Simulation summary

[r²SCAN+rVV10] CsHgBr3 (Pmm2): V/N = 34.9 Å³/atom; vs measured: CsHgBr3 (P32): volume = 37.04 Å³/atom (296 K, diffraction)
[r²SCAN+rVV10] Pb2SnBr6 (I4/mmm): V/N = 32.2 Å³/atom
[r2SCAN] CsNb3S6 (P-62m): V/N = 26.3 Å³/atom
[r2SCAN] fluorite-type PtSn2: V/N = 22.7 Å³/atom; vs measured: volume = 22.25 Å³/atom (diffraction)